GaAl₃B₂As₆ (#8); PBE+D3(BJ)+SOC (remark: doubtful: it includes the strain energy of another functional's geometry); energy of formation -0.14 eV/atom
InGaAl₂Se₆ (#1); r2SCAN+D3(BJ) (remark: doubtful: it includes the strain energy of another functional's geometry); energy of formation -0.84 eV/atom
GeSi₃C₃Sn (#156); PET-OMat-S (machine-learned potential); energy of formation 0.37 eV/atom
HfIrSi₂ (#31); DFT-PBEsol (remark: doubtful: it includes the strain energy of another functional's geometry); energy of formation -0.70 eV/atom
MgSn5O6 (Cm), sheet, 1 layer; MACE-MPA-0 (machine-learned potential) (remark: doubtful: it includes the strain energy of another functional's geometry); energy of formation -1.52 eV/atom
AlH3 (Pnnm); DFT-PBEsol; energy of formation -0.01 eV/atom; vs expt.: formation enthalpy -7.1 kJ/mol (powder, DSC)
HfSSe (#10); DFT-PBEsol (remark: doubtful: it includes the strain energy of another functional's geometry); energy of formation -1.46 eV/atom
BiInSb2Te6 (Cm); PET-OMat-S (machine-learned potential) (remark: doubtful: it includes the strain energy of another functional's geometry); energy of formation -0.16 eV/atom
C38-type manganese aluminum germanide; DFT-PBEsol; energy of formation -0.23 eV/atom
Hf₃S₄Se₂ (#12); PET-MAD-S 1.6+D3(BJ) (machine-learned potential); energy of formation -1.78 eV/atom
FeMn (P4/mmm); DFT-PBEsol (remark: doubtful); energy of formation 0.01 eV/atom
Hf₂TiZr₃N₄ (#8); PW91; energy of formation -1.56 eV/atom
SnGeSb4Te8 (C2/m); PET-MAD-S 1.6 (machine-learned potential) (remark: doubtful: it includes the strain energy of another functional's geometry); energy of formation -0.14 eV/atom
PtSSe (#11); PBE+rVV10L (remark: doubtful: it includes the strain energy of another functional's geometry); energy of formation -0.38 eV/atom
AgAlSeTe (#9); PET-OMat-S (machine-learned potential); energy of formation -0.49 eV/atom
Si₂CGe (#160); DFT-PBEsol (remark: doubtful: it includes the strain energy of another functional's geometry); energy of formation 0.34 eV/atom
Bi₄Te₃SSe₂ (#6); optB88-vdW; energy of formation -0.34 eV/atom
ZnCd2Sb2P4 (P-42m); SevenNet-0 (machine-learned potential); energy of formation 0.16 eV/atom
Hf₃Zr₂N₅ (#166); DFT-PBEsol (remark: doubtful: it includes the strain energy of another functional's geometry); energy of formation -1.96 eV/atom
ZnPO₃ (#146); PBE+D3(BJ); energy of formation -1.50 eV/atom
WMoTe4 (Pmmn); rev-vdW-DF2; energy of formation -0.12 eV/atom
In₄TeSe₂S, freestanding sheet; DFT-PBE; energy of formation -0.47 eV/atom
sodium yttrium fluoride (#166); PET-MAD-S 1.6+D3(BJ) (machine-learned potential); energy of formation -4.00 eV/atom; vs expt.: NaYF4 (alloy, P-6): formation enthalpy -2311 kJ/mol (298 K, oxide melt solution calorimetry)
orthorhombic tridymite (silica) (#20); TPSS (remark: doubtful: it includes the strain energy of another functional's geometry); energy of formation -2.89 eV/atom; vs expt.: SiO2 (phase not stated): formation enthalpy -3.147 eV/atom (298.15 K, solid)